DFT results

| Crystal | Space group | System | Functional | Result | experiment |
|---|---|---|---|---|---|
| LiCd2GaS4 | #82 | (001) plane strained biaxially by +1.5% | DFT-HSE06 | lattice constant a 5.728 Å; lattice constant c 11.13 Å; density 3.910 g/cm³; mean distance to the nearest neighbour 2.379 Å; shortest distance from S to its first shell of neighbours 2.296 Å; longest distance from S to its first shell of neighbours 2.574 Å | - |
| ScPtNiCu | Pmmm | - | DFT-PBEsol | lattice constant a 3.672 Å; lattice constant b 3.825 Å; lattice constant c 3.907 Å; density 10.96 g/cm³; mean distance to the nearest neighbour 2.651 Å | - |
| C8H7BrO2 | P-1 | - | r²SCAN+D3(BJ) | lattice constant a 7.075 Å; lattice constant b 7.654 Å; lattice constant c 7.766 Å; density 1.906 g/cm³; mean distance to the nearest neighbour 1.186 Å; shortest distance from C to its first shell of neighbours 1.081 Å | a = 7.11, b = 7.747, c = 7.835 Å (single crystal, 173 K, single-crystal X-ray diffraction, on the paper's own axes) |
| SrCu6F8 | #148 | (0001) plane strained biaxially by +1.5% | DFT-r2SCAN | lattice constant a 8.671 Å; lattice constant c 8.678 Å; density 5.474 g/cm³; mean distance to the nearest neighbour 2.002 Å; shortest distance from Cu to its first shell of neighbours 1.957 Å; longest distance from Cu to its first shell of neighbours 2.163 Å | - |